When tetragonal HfAu [No. 129] is calculated with r2SCAN0, the lattice parameter along the a axis is 3.479 Å and the unit-cell parameter c is 6.350 Å. In the lab, it shows a = 3.46 Å (TiCu type (B11)).
We ran r2SCAN on cubic perovskite KZnF3 (r2SCAN+rVV10 optimized structure) (remark: of the electrons alone, at long wavelengths) and found that its index of refraction is 1.51 and its double refraction is 0.000. Measurements on it find a refractive index of 1.53 (at 589 nm).
We ran PBE on A15 Nb3Ge and found that its total magnetic moment per atom is 0.0 μB per atom.
When hexagonal YGa2 [No. 191] is calculated with BLYP, the lattice parameter along the a axis is 4.266 Å and the unit-cell parameter c is 4.220 Å. In experiments on YGa2 (P6/mmm), a = 4.197, c = 4.094 Å (polycrystal, powder X-ray diffraction).
When tetragonal YNi2B2C [No. 139] is calculated with r2SCAN+D4, the lattice parameter along the a axis is 3.508 Å and the unit-cell parameter c is 10.374 Å. In the lab, YNi2B2C (I4/mmm) shows a = 3.533 Å (diffraction).
We ran HSEsol on rock-salt VN [No. 225] and found that its V spin moment is 1.29 μB.
We ran BEEF-vdW on PdPb2 [I4/mcm] and found that its lattice parameter along the a axis is 7.113 Å and its unit-cell parameter c is 6.011 Å. Experiment gives it a = 6.849, c = 5.833 Å (CuAl2 type, X-ray diffraction).
When NaCl-type YbTe is calculated with revPBE, the bulk modulus B_0 is 34 GPa. Experimentally, YbTe (Fm-3m) has a bulk modulus of 46 GPa.